ZnSnSb2 (zinc tin antimonide) (I-42d, no. 122) by mBJ -> computed smallest direct gap 0.418 eV [observed: band gap 0.4 eV (chalcopyrite, 298 K)]
orthorhombic silicon diphosphide (Pbam, no. 55), +4.5% shear strain between [010] and [001] by HSE06@PBE -> computed smallest direct gap 1.837 eV [observed: unstrained SiP2 (Pbam): optical gap 1.89 eV (300 K, optical absorption)]
Cd2SrAs2 (P-3m1, no. 164), +3% uniaxial strain along [1-100], other dimensions held by revTPSS -> computed smallest direct gap 0.207 eV
ordered W0.5Mo0.5Se2, isolated sheet, +2% biaxial strain in its plane by PBE0@PBE -> computed smallest direct gap 2.422 eV
ordered Hf0.5Zr0.5CO4 (I-4m2, no. 119), at 3 GPa by HSE06@PBE -> computed smallest direct gap 7.000 eV
orthorhombic barium orthosilicate, +1.5% biaxial strain in the (010) plane by HSE06@PBE -> computed smallest direct gap 6.572 eV
ZnO (zinc oxide) (F-43m, no. 216), +1.5% uniaxial strain along [111] by DFT (PBEsol) -> computed smallest direct gap 0.555 eV [observed: unstrained ZnO (zinc blende, F-43m): band gap 3.27 eV]
SnSi2C3 (Cm, no. 8) by HSE06@PBE -> computed smallest direct gap 2.146 eV
AgKH2S2 (P-4m2, no. 115), at 8 GPa by HSE06@PBE -> computed smallest direct gap 2.670 eV
ordered Ti0.5Zr0.5O2 (Cmmm, no. 65) by PW91 -> computed smallest direct gap 2.308 eV [observed: Ti0.5Zr0.5O2 (alloy, Pbcn): band gap 3.65 eV (diffuse reflectance at room temperature)]
zinc blende magnesium oxide by DFT (PBE) -> computed smallest direct gap 3.623 eV [observed: MgO (rock-salt, Fm-3m): band gap 7.8 eV (approximate)]
Sn3CdS4 (R-3m, no. 166), -1.5% uniaxial strain along [0001] by DFT (PBE) (remark: doubtful: the gap is so narrow that the bands may be crossed or inverted) -> computed smallest direct gap 0.047 eV
ordered CdSe0.5Te0.5 (P3m1, no. 156) by DFT (PBEsol) -> computed smallest direct gap 0.151 eV
ZnTe (zinc telluride), -0.5% biaxial strain in the (001) plane by DFT (PBE) -> computed smallest direct gap 1.080 eV [observed: unstrained ZnTe (cubic, F-43m): band gap 2.26 eV (300 K)]
ordered Sn0.5Si0.5C (P63mc, no. 186), -1% uniaxial strain along [0001] by GW (G0W0@PBE) -> computed smallest direct gap 2.967 eV
wurtzite BeS (P63mc) by HSE06@PBE -> computed smallest direct gap 6.268 eV
ordered In0.75Ga0.25P0.5As0.5 (Cm, no. 8), +1.5% biaxial strain in the (001) plane by GLLB-SC -> computed smallest direct gap 0.597 eV
Al4NPAs2 (R3m, no. 160) by LAK -> computed smallest direct gap 0.357 eV
InAlO3 (R32), -2.4% biaxial strain in the (10-10) plane by HSE06@PBE -> computed smallest direct gap 4.356 eV
LiKTe (P4/nmm, no. 129), +2% biaxial strain in the (001) plane, other dimensions held by HSE03 -> computed smallest direct gap 2.889 eV
ordered Sn0.5Si0.25Ge0.25Se2, isolated sheet, +1.2% biaxial strain in its plane by hybrid DFT (HSE06) -> computed smallest direct gap 0.930 eV
Ga2Se3 (P6122), at 6 GPa by HSE06@PBE -> computed smallest direct gap 2.099 eV [observed: Ga2Se3 (α, sphalerite, F-43m) at ambient pressure: smallest direct gap 2.1 eV]
CdBaN2C2S2Cl2 (Pm, no. 6), on the lattice of BaPbN2C2S2Cl2 by HSE06@PBE -> computed smallest direct gap 2.915 eV
CsPbBr3 (cesium lead bromide) (Pm-3m, no. 221), on the lattice of CsHgBr3 by DFT (r2SCAN) -> computed smallest direct gap 1.182 eV